First-principles data

* ordered AlP$_{0.5}$Sb$_{0.5}$ (R3m), at 0.5 GPa: PBE+D3 calculated energy gap 0.39 eV
* scandium aluminate (R3c): HSE06 hybrid DFT calculated smallest direct gap 6.737 eV
* PtCdPb (P$\bar{4}$3m): SevenNet-l3i5 (machine-learned potential) bulk modulus K 68 GPa
* wurtzite HgTe (P63mc), -1.5% biaxial strain in the (11-20) plane: Stillinger-Weber (force field) cell volume per atom 33.2 Å³/atom [experiment: unstrained HgTe (F-43m): volume 33.50 Å³/atom (diffraction)]
* InGa2Al2N5 (Cm), +2.4% uniaxial strain along [001]: DFT (PBEsol) electron band mass 0.19 mₑ
* BeAu$_4$S$_6$ (R$\bar{3}$m): DFT (PBE) formation energy -0.06 eV/atom
* TaNbW2 (F-43m), at 3 GPa: DFT (PBEsol) cell volume per atom 16.3 Å³/atom
* cubic SbNa$_3$ (Fm$\bar{3}$m): r2SCAN meta-GGA (remark: doubtful) electron band mass 0.11 mₑ
* LiMgGa$_2$Ge$_2$ (P3m1), +4.5% shear strain between [0001] and [1-100]: DFT-LDA calculated energy gap 0.00 eV
* TaW$_3$C$_2$N$_2$ (Pmm2), -1% biaxial strain in the (001) plane: DFT (PBEsol) cell volume per atom 10.2 Å³/atom
* ordered RuGe$_{0.75}$Si$_{0.25}$ (R3), +2% biaxial strain in the (0001) plane: r2SCAN meta-GGA cell volume per atom 14.4 Å³/atom
* Br6Cu2W, two-dimensional crystal: DFT (PBE) work function Φ 4.84 eV